According to DFT-HSE06, CsCuSe in Cmcm has a calculated least direct gap of 2.52 eV and a density of 3.51 g/cm³.

According to r²SCAN+rVV10, RbRhSe2 in R-3m has a density of 6.08 g/cm³, an energy above competing phases of -34 meV/atom and a cohesive energy of 3.86 eV/atom.

At the DFT-r2SCAN level, AsMg6N2Sb in Fm-3m shows a density of 3.93 g/cm³, an energy above competing phases of 10 meV/atom and a cohesive energy of 3.34 eV/atom.

According to r²SCAN+D4, Cl2Se2 in Pcca has a field gradient Vzz at Cl of 34.71 10²¹ V/m², an asymmetry η of the gradient at Cl of 0.11, a quadrupole resonance frequency of ³⁵Cl of 34.35 MHz and a quadrupole coupling of ³⁵Cl of 68.57 MHz.

At the a learned potential, on a structure that the potential relaxed and DFT didn't level, BNa3O3 in P21/c shows a volume by a learned potential, on a structure that it relaxed and DFT didn't of 11.88 Å³ per atom, a formation energy by a learned potential, on a structure that it relaxed and DFT didn't of -2.230 eV per atom and an energy above rivals by a learned potential, on a structure that it relaxed and DFT didn't of -74 meV per atom. In experiments on it, the volume is 12.18 Å³/atom (diffraction).

According to DFT-r2SCAN, BiIO4Sb2 in P4/mmm has a calculated band gap of 1.03 eV.

According to a learned potential, which relaxed it where DFT didn't, calcium yttrium arsenide (CaY5As4) in R-3m has a volume, as a learned potential alone relaxes it of 27.80 Å³ per atom, a formation energy, as a learned potential alone relaxes it of -1.356 eV per atom and an energy above rivals, as a learned potential alone relaxes it of 65 meV per atom.

According to DFT-r2SCAN, the Pa-U-Co compound PaUCo2 in P213 (remark: the magnetic order is undecided) has a net magnetic moment of 0.06 μB per atom.